Simulation summary

crystal	symmetry	system	functional	remark	result	experimental value
TiPtSi2	Pmn21, no. 31	(100) facet, slab thickness = 4.0 Å	PBE	-	electron work function 4.62 eV	-
hexagonal ZnS	-	(11-20) facet, slab thickness = 3.8 Å	PBEsol+D3(BJ)	-	calculated bandgap energy 3.15 eV	bulk ZnS (2H, P63mc): band gap = 3.91 eV (2 K, gap at Gamma)
Sc6AlInN8	P2/m	neutral H interstitial, 32-atom cell, from the pure elements	PET-OMat-S (machine-learned potential)	-	formation energy 1.04 eV	-
InAl2As2P	P3m1	neutral P-on-As antisite (next to 3 Al and 1 In), 54-atom cell, from the pure elements	PBEsol	-	formation energy -0.14 eV	-
2H-SiC	P63mc, no. 186	neutral C vacancy (VC), cell size N_atoms = 36	PBEsol	-	calculated largest spacing between adjacent energy levels near the Fermi level 1.413 eV; calculated gap between the highest occupied and lowest unoccupied levels 0.000 eV	undoped SiC (2H, P63mc): band gap = 3.3 eV (298 K, indirect, approximate)
Na2Li2BaSr3H12	P-4m2, no. 115	-	SevenNet-l3i5 (machine-learned potential)	doubtful: the cell and its end members may not have kept one structure	energy relative to the composition-weighted average of NaLiBa2H6 and NaLiSr2H6 in their Fm-3m forms 2.842 meV per atom	-
TaSeS	R3m, no. 160	2D sheet, 3-layer stack	LDA	doubtful	electron work function 5.96 eV	-
rock-salt CaSe	Fm-3m, no. 225	(001) facet, slab thickness = 11.8 Å	r2SCAN	-	EA 2.34 eV	CaSe (Fm-3m): electron affinity = 2.32 eV (temperature dependence of conductivity and thermionic emission)
CoCu3Sn4	P-3m1, no. 164	(10-10) facet, slab thickness = 10.4 Å	PBEsol	-	average distance from each atom to its closest neighbor 2.549 Å; slab thickness between the outermost nuclei 9.113 Å; shortest interatomic contact 2.480 Å	-
LiBeAs	P4/nmm, no. 129	(100) facet, slab thickness = 11.3 Å	HSE06@PBE	-	calculated minimum vertical band gap 2.309 eV	-
GaAl2PAs2	P3m1, no. 156	(11-20) facet, slab thickness = 7.9 Å	PBE	-	calculated bandgap energy 1.25 eV	-
GeBiSbTe4	R3m, no. 160	-	LDA	-	average electron effective mass 0.09 m_0	-
Sr2TiSnO6	P4/mmm, no. 123	-	rigid-ion Morse (force field)	-	atomic volume 12.8 Å^3/atom	-
Ba2ZrTiO6	P4mm, no. 99	neutral antisite Ba on the Zr sublattice (BaZr), 40-atom simulation cell, with respect to the elemental phases	LDA	doubtful	formation energy 10.16 eV	-
W2SSe3	P-3m1, no. 164	neutral Se vacancy (VSe) (site 1 of 3), cell size N_atoms = 36	PBE+D3(BJ)	-	calculated largest spacing between adjacent energy levels near the Fermi level 0.742 eV; calculated gap between the highest occupied and lowest unoccupied levels 0.742 eV	-
ZrSiO4	-	thin film exposing the (110) face, ~9 Å thick	r2SCAN	-	calculated bandgap energy 4.82 eV	-